{"formula": "alpha-GeSe", "sg": "Pnma", "xc": "LDA", "remark": "doubtful: it includes the strain energy of another functional's geometry", "E_form [eV per atom]": -0.2, "lab value": "formation enthalpy = -50.3 kJ/mol (298.15 K, fluorine combustion calorimetry)"}
{"formula": "HfTi₂VO₈", "sg": "No. 10", "xc": "PBEsol", "magnetic moment per atom [μ_B/atom]": 0.1}
{"formula": "CSi₃", "sg": "No. 156", "xc": "MACE-MPA-0 (machine-learned potential)", "c44 [GPa]": 50.81}
{"formula": "W₃GeSi₅", "sg": "No. 44", "xc": "SevenNet-0 (machine-learned potential)", "E_form [eV per atom]": -0.3}
{"formula": "Co₂NiCu", "sg": "No. 160", "xc": "SCAN", "density of states N(E) averaged over approximately E_F ± 0.2 eV [states/eV per atom]": 0.772, "avg. Fermi velocity v_F [10⁵ m/s]": 3.732, "spin polarization near the Fermi level [%]": -63.85, "largest local magnetic moment (spin contribution) [μ_B]": 1.871}
{"formula": "V2O5", "sg": "I4/mmm", "xc": "PBEsol", "remark": "doubtful: it includes the strain energy of another functional's geometry", "E_form [eV per atom]": -2.1, "lab value": "V2O5 (Pmmn): formation enthalpy = -373 kcal/mol (298 K)"}
{"formula": "MoS₂", "case": "2D sheet, +1.5% in-plane uniaxial strain perpendicular to the shortest lattice vector, other dimensions fixed", "xc": "PBE", "strain energy [meV per atom]": 2.411, "uniaxial stress (tension positive) [N/m]": 1.889}
{"formula": "BaHfGeCl", "sg": "No. 160", "xc": "PET-MAD-S 1.6 (machine-learned potential)", "remark": "without LO-TO splitting", "ω_max(Γ) [cm^-1]": 193}
{"formula": "CoCuAl₂", "sg": "No. 156", "xc": "PBEsol", "theoretical E_gap [eV]": 0.0}
{"formula": "BaAl₂ZrO₆", "sg": "No. 155", "xc": "PBE", "CBM effective mass [m_0]": 0.88}
{"formula": "In₂AlAs₃", "sg": "No. 6", "case": "+2.4% [100] uniaxial strain, lateral dimensions fixed", "xc": "r2SCAN", "theoretical E_gap [eV]": 0.6}
{"formula": "ordered Hf₀.₃₇₅Zr₀.₆₂₅N", "sg": "No. 187", "case": "P-6m2 ordering, 12% unlike pairs", "xc": "LDA", "volume [Å^3/atom]": 11}
{"formula": "AgO", "sg": "No. 131", "xc": "r²SCAN+rVV10", "remark": "doubtful: it includes the strain energy of another functional's geometry", "E_form [eV per atom]": -0.2, "lab value": "Ag2O2 (P21/c): formation enthalpy = -5.8 kcal/mol (298 K)"}
{"formula": "MgS", "sg": "No. 186", "xc": "SevenNet-l3i5+D3(BJ) (machine-learned potential)", "volume [Å^3/atom]": 22, "lab value": "MgS (Fm-3m): volume = 17.61 Å³/atom (diffraction)"}
{"formula": "ordered AlAs₀.₅Sb₀.₅", "sg": "No. 156", "xc": "WC", "compression modulus [GPa]": 60}
{"formula": "Ga5P4As", "sg": "Imm2", "xc": "PBE", "theoretical lowest direct bandgap [eV]": 1.216, "lab value": "GaP0.8As0.2 (alloy, F-43m): smallest direct gap = 2.44 eV (polycrystal, 1e+17 carriers per cm³, 300 K, electroreflectance)"}
{"formula": "SrMn₂Nb₂O₉", "sg": "No. 36", "xc": "PBE+U", "E_form [eV per atom]": -2.7}
{"formula": "ScAsSe₂Te", "sg": "No. 160", "xc": "PBE+D3(BJ)", "volume [Å^3/atom]": 24}
{"formula": "Na₂YAuBr₆", "sg": "No. 225", "xc": "HSE06", "theoretical E_gap [eV]": 2.9}
{"formula": "TiSiC₂", "sg": "No. 156", "case": "ε_biax = +2% in the (0001) plane", "xc": "r2SCAN", "theoretical lowest direct bandgap [eV]": 1.725}
{"formula": "Ag2Nb8O21", "sg": "C2/m", "xc": "LAK", "reciprocal of the direction-averaged inverse hole effective mass [m_0]": 2.654}
{"formula": "CaF₂", "sg": "No. 225", "case": "strained +2.25% in shear between [001] and [110]", "xc": "GW (G0W0@PBE)", "theoretical lowest direct bandgap [eV]": 10.90, "lab value": "unstrained CaF2 (Fm-3m): smallest direct gap = 12.1 eV (far-UV reflectance)"}
{"formula": "La₅AlO₉", "sg": "No. 156", "xc": "PBE", "theoretical E_gap [eV]": 2.3}
{"formula": "TaSi₃C₄", "sg": "No. 156", "xc": "PBE", "remark": "doubtful: the average over energy may be far from the value at the Fermi level itself, and can even change the other way", "density of states N(E) averaged over approximately E_F ± 0.4 eV [states/eV per atom]": 0.149}